DFT results

PBE+U predicts that Mn3 O6 Tl1 V1 (space group Cm, No. 8) has a largest single-site spin moment (m_max) of 4.550 Bohr magnetons.

GGA-PBE gives Lu4CoGe12 (space group Im-3m) a largest single-site spin moment (m_max) of 0.760 Bohr magnetons.

HSE06 predicts that rutile VO2 (space group P42/mnm) has a largest single-site spin moment (m_max) of 0.838 Bohr magnetons.

GGA-PBE gives Co3 Cu7 Sb3 (space group P6₃, No. 173) a largest single-site spin moment (m_max) of 0.250 Bohr magnetons.

PBE+U predicts that F7 Hf1 Mn1 Na1 (space group Cmcm, No. 63) has a largest single-site spin moment (m_max) of 4.690 Bohr magnetons.

GGA-PBEsol predicts that AgCrSe2 (space group R3m) (spins alternating (10-10) planes) has a largest single-site spin moment (m_max) of 2.780 Bohr magnetons and an energy referenced to the state obtained from a ferromagnetic (FM) initial guess of 31.84 meV per Cr atom. When AgCrSe2 (R3m) is measured, the ordered moment is 2.7 μB (for Cr, neutron diffraction).

GGA-PBEsol gives Li1 Mn1 O4 P1 (space group I4̄, No. 82) a largest single-site spin moment (m_max) of 4.426 Bohr magnetons and a relative energy vs. the Pnma polymorph of 17.45 meV per atom. Experimentally, Li1 Mn1 O4 P1 (olivine, Pnma) has an ordered moment of 5.2 μB (for Mn, neutron diffraction).

PBE+U predicts that Ca4 Co6 O13 (space group Fmm2, No. 42) has a largest single-site spin moment (m_max) of 2.960 Bohr magnetons.

PBE+U gives Fe1 Li2 O6 Si2 (space group C2/c, No. 15) a largest single-site spin moment (m_max) of 3.730 Bohr magnetons.

GGA-PBE gives Cr1 Cu1 O1 S1 (space group Pm, No. 6) (shear strain of +3.6% between the [010] and [100] directions) a largest single-site spin moment (m_max) of 2.998 Bohr magnetons.

GGA-PBE gives La1 Mg2 Mn9 (space group P6₃/mmc, No. 194) a largest single-site spin moment (m_max) of 2.710 Bohr magnetons.

GGA-PBE gives Cr3 Fe1 O6 (space group R3, No. 146) (-2% (0001) biaxial strain) (remark: doubtful) a largest single-site spin moment (m_max) of 3.760 Bohr magnetons and a strain energy of 7.137 meV per atom.

r²SCAN predicts that Fe2 O9 S2 (space group Fdd2, No. 43) has a largest single-site spin moment (m_max) of 3.090 Bohr magnetons.

HSE06 predicts that Mg1 Mn1 Se2 (space group R3m, No. 160) (remark: not the ground state) has a largest single-site spin moment (m_max) of 4.438 Bohr magnetons.

rev-vdW-DF2 predicts that MnSnCl6 (space group R3) (+2% biaxial strain in the (0001) plane) has a largest single-site spin moment (m_max) of 4.405 Bohr magnetons, a strain energy of 2.775 meV per atom and an average in-plane stress (σ_xx + σ_yy)/2 (tensile > 0) of 1.079 GPa.

PBE+U predicts that Hg1 Mn1 O4 Sb1 (space group P4₃22, No. 95) has a largest single-site spin moment (m_max) of 4.580 Bohr magnetons.

revPBE gives Cl10 Co1 Cs6 Zn1 (space group I4̄2m, No. 121) (-2.4% strain applied along the [110] axis) a largest single-site spin moment (m_max) of 2.432 Bohr magnetons.

PBE+U predicts that B1 Mg1 Mn1 O4 (space group Ccc2, No. 37) has a largest single-site spin moment (m_max) of 3.840 Bohr magnetons.

PBE+U gives As2 Fe1 O8 Zn2 (space group P2₁/c, No. 14) a largest single-site spin moment (m_max) of 3.760 Bohr magnetons.

PBE+U predicts that Eu2 Os3 Tl10 (space group P4/mbm, No. 127) has a largest single-site spin moment (m_max) of 6.730 Bohr magnetons.

r²SCAN gives Mn1 Ni1 O6 Sr3 (space group C2/c, No. 15) a largest single-site spin moment (m_max) of 3.670 Bohr magnetons.

rev-vdW-DF2 predicts that FeZnTe2 (space group P-4m2) (+2.4% uniaxial strain along [110]) has a largest single-site spin moment (m_max) of 2.715 Bohr magnetons, a strain energy of 0.863 meV per atom and a uniaxial stress σ (positive in tension) of 0.510 GPa.

GGA-PBE predicts that Ca1 Eu1 Mn4 P4 (space group P2/m, No. 10) (+1.6% (001) biaxial strain) has a largest single-site spin moment (m_max) of 6.416 Bohr magnetons, a strain energy of 4.931 meV per atom and an average in-plane stress (σ_xx + σ_yy)/2 (tensile > 0) of 2.961 GPa.

GGA-PBE gives Y4Fe2CoIn16 (space group P4/mmm) a largest single-site spin moment (m_max) of 1.980 Bohr magnetons.

GGA-PBEsol predicts that Al1 Bi2 Fe1 O6 (space group P4/mmm, No. 123) (P = 4.5 GPa) (remark: doubtful) has a largest single-site spin moment (m_max) of 1.841 Bohr magnetons.

GGA-PBE gives B1 Co1 Pd1 (space group Fdd2, No. 43) a largest single-site spin moment (m_max) of 0.000 Bohr magnetons.

TASK predicts that Cr1 Si1 Te3 (space group R3̄, No. 148) has a largest single-site spin moment (m_max) of 3.305 Bohr magnetons. Experimentally, it has an ordered moment of 2.8 μB (rhombohedral van der Waals layered, single crystal, for Cr, 2 K, isothermal magnetization).

GGA-PBE predicts that Pd3 Rh3 V2 (space group P6₃/mmc, No. 194) has a largest single-site spin moment (m_max) of 0.490 Bohr magnetons.

r²SCAN gives B1 Mn4 O7 (space group P6₃, No. 173) a largest single-site spin moment (m_max) of 4.290 Bohr magnetons.

HSE06 gives Hf1 O6 Sr1 Ti2 (space group R32, No. 155) a largest single-site spin moment (m_max) of 0.604 Bohr magnetons.

GGA-PBE predicts that Ni1 P8 W1 (space group P3̄1c, No. 163) has a largest single-site spin moment (m_max) of 0.000 Bohr magnetons.

r²SCAN gives Li14MnCoO9 (space group P3) a largest single-site spin moment (m_max) of 4.310 Bohr magnetons.